Simulation summary

chalcopyrite CdGeP2 (space group I-42d), (116) surface by r2SCAN+rVV10 => surface energy 0.92 J/m^2
GdCuAl4 (space group Cmcm) by DFT (r2SCAN) => largest atomic magnetic moment 7.13 μB, saturation magnetization 0.00 T, abs(P(EF)) 0.00 %, energy advantage of parallel spin alignment over the best alternative arrangement -22 meV per magnetic atom
Ge7Si (space group P-43m) by r2SCAN+rVV10 => crystallographic density Dx 5.01 g cm⁻³, energy relative to competing phases 4 meV per atom, cohesive energy of the solid 4.15 eV/atom
Ti2W (space group P-3m1), (01-11) surface, slab: large by RPBE => *CO adsorption energy ΔE from RPBE -2.506 eV
Bi2Ag4O5 (space group Pnna) by DFT (r2SCAN) => V/N 16.5 Å^3/atom; vs measured: volume 16.22 Å³/atom (diffraction)
Hf2N (space group P4_2/mnm) by DFT (r2SCAN) => Wulff shape elongation 1.04, flatness of the Wulff construction 1, fractional area of the dominant set of symmetry-equivalent faces on the Wulff polyhedron 47.8 %, Wulff-averaged surface energy 2.22 J/m^2, formation energy of a 5 nm nanoparticle -1.078 eV/atom, Wadell sphericity of the Wulff polyhedron 0.94
TiVC2 (space group R-3m), neutral C vacancy by r2SCAN with the RPA's correction => formation energy of a neutral C vacancy including the random phase approximation correction 0.13 eV
CaCO3 (space group P-1) by DD-RSH-CAM => computed DD-RSH-CAM direct–fundamental gap difference Eg,dir − Eg 0.20 eV
Sc2Se3 (space group Fddd) by the study of doping limits (r2SCAN, against HSE06's band edges) => n-type doping limit below the CBM -0.74 eV, p-type doping limit above the VBM 0.16 eV, doping limit (lesser of n-type and p-type) -0.74 eV
Ba24Pt3ZrTi20O72 (space group P3m1) by DFT (r2SCAN) => V/N 13.4 Å^3/atom
bismutocolumbite (NbBiO4) by HSE06 with spin-orbit coupling where it matters, over all directions => electron band mass 1.68 m_0
Ga2SrAs2 (space group R-3m) by hybrid DFT (HSE06) => computed energy band gap 0.20 eV
Si2ON2 (space group Cmc21), neutral N vacancy by DFT (r2SCAN) => change in net spin moment caused by a single vacancy 1 μB
parkerite-type Bi2Rh3S2, (010) facet by the study of adsorption in HSE06 (starting from r2SCAN's structures) => ΔE_ads(CO) at the HSE06 level -2.08 eV
ZnPt2Ca3 (space group Pnma), neutral vacancy on the Pt sublattice (V(Pt)), under platinum-rich conditions by DFT (r2SCAN) => defect formation enthalpy ΔHf 2.01 eV
BiAgRb2Cl6 (space group Fm-3m) by DFT (r2SCAN) => vertical energy spacing from the valence band edge to the next band below 0.75 eV
Dy3InN (space group Pm-3m), (110) surface by DFT (r2SCAN) => E_vac − EF 2.70 eV
PtNiGd2O6 (space group P2_1/c) by DFT (r2SCAN) => formation energy -2.36 eV/atom
InSc3S6 (space group C2/c) by DFT (r2SCAN) => crystallographic density Dx 3.35 g cm⁻³, energy relative to competing phases 44 meV per atom, cohesive energy of the solid 5.00 eV/atom
PtAg2 (space group P-3m1), (01-12) surface by DFT (r2SCAN) => surface energy 1.26 J/m^2
CuGeAsTe (space group Pca2_1), neutral vacancy on the Te sublattice (V(Te)), under tellurium-rich conditions by r2SCAN+rVV10 => defect formation enthalpy ΔHf 1.83 eV
NiLaO2 (space group P4/mmm) by DFT (r2SCAN) => formation energy -2.45 eV/atom
Zn16GeSi15As16P16 (space group C2) by r2SCANh => formation energy -0.35 eV/atom
MgAs2 (space group I4122) by r2SCAN's harmonic phonons => fixed-lattice zero-point renormalisation (ZPR) of the bandgap using r2SCAN phonons -56 meV, band gap renormalization at 300 K (fixed lattice, r2SCAN phonons) -134 meV